Calculated properties

## WC-type niobium(III) nitride in No. 187
PET-OMAD-S (machine-learned potential) results
bulk modulus B0: 296 GPa
experiment: NbN (hexagonal epsilon-NbN, P63/mmc): bulk modulus 373.3 GPa (ceramic, 300 K, ultrasonic interferometry)

## Zn6GaAl3O12 in Cm
SevenNet-l3i5 (machine-learned potential) results
bulk modulus B0: 164 GPa